| Formula | Space group | Theory | Cell volume per atom [Å³/atom] | observed |
|---|---|---|---|---|
| CoMgK2H6 | P-3m1, no. 164 | DFT (r2SCAN) | 13.9 | - |
| Zr4CoAg | P4/mmm | PET-OMat-S (machine-learned potential) | 19.9 | - |
| RbYTlInI6 | R3 | MS-PBEl | 52.0 | - |
| Pb3Mn4Sc4Si | I4mm, no. 107 | MACE-MPA-0 (machine-learned potential) | 19.8 | - |
| Mo6NbTi | P4/mmm, no. 123 | PET-MAD-S 1.6 (machine-learned potential) | 15.9 | - |
| Zn2Cd3S2Se3 | R3m, no. 160 | PET-MAD-S 1.6 (machine-learned potential) | 24.9 | - |
| Pd2Ba2Se3S | Pm, no. 6 | PET-OMat-S+D3(BJ) (machine-learned potential) | 27.1 | - |
| LaYSn2Sb2O12 | P31m | SevenNet-0 (machine-learned potential) | 14.4 | - |
| Rh2Al2Ge | P-3m1 | hybrid DFT (HSE06) | 15.2 | - |
| Ni4Rh3 | I4/mmm, no. 139 | PET-OMat-S (machine-learned potential) | 12.3 | - |
| Cd3BeTe2Se2 | Cmm2, no. 35 | DFT-LDA | 26.6 | - |
| BaMg2P2O8 | P-3 | rSCAN | 15.1 | - |
| CuRbCs4Sb2 | R-3m, no. 166 | optB88-vdW | 42.3 | - |
| RbNbI6 | R-3 | DFT-LDA | 35.9 | - |
| Cu2Sr2O3 | C2/m, no. 12 | MACE-MPA-0+D3(BJ) (machine-learned potential) | 18.1 | - |
| Pt4Rh | I4/m, no. 87 | PET-OMat-S (machine-learned potential) | 15.3 | - |
| Cu4CdCaO6 | Pmm2, no. 25 | SevenNet-0 (machine-learned potential) | 12.6 | - |
| In2GaPdIr2Ta3 | Amm2, no. 38 | PET-OMAD-S (machine-learned potential) | 16.4 | - |
| Zn2Cu7Ca3 | R-3m, no. 166 | MACE-MPA-0 (machine-learned potential) | 17.0 | - |
| NiCoTiZrGe2 | Pm, no. 6 | PET-OMat-S (machine-learned potential) | 14.9 | - |
| V2CrCo | P4/mmm | PET-OMat-S (machine-learned potential) | 12.1 | - |
| IrCa6Sr2 | Fm-3m, no. 225 | DFT (r2SCAN) | 41.6 | - |
| YSr2SbO6 | R-3, no. 148 | DFT (r2SCAN) | 14.1 | - |
| MgRhPdZn | F-43m | DFT (PBEsol) | 14.0 | - |
| ordered Bi2S0.5Te2.5 | Cm, no. 8 | HSE06+D3 | 33.4 | - |
| YNi4SnAl2 | C2/m | DFT (r2SCAN) | 15.6 | - |
| PdBaSeS | P21/m, no. 11 | DFT (r2SCAN) | 27.2 | - |
| AlN | F-43m | DFT (r2SCAN) | 10.4 | AlN (P63mc): volume = 10.43 Å³/atom (diffraction) |
| Cu6Pt7NiCo2 | P1, no. 1 | MACE-MPA-0 (machine-learned potential) | 13.5 | - |
| Co8Fe4Si3Ge | Pm-3m, no. 221 | DFT (PBEsol) | 10.8 | - |
| SnNi | P63/mmc, no. 194 | r²SCAN+rVV10 | 16.8 | volume = 18.18 Å³/atom (diffraction) |
| Ge3C | R-3m | r²SCAN+D3(BJ)-ATM | 17.1 | - |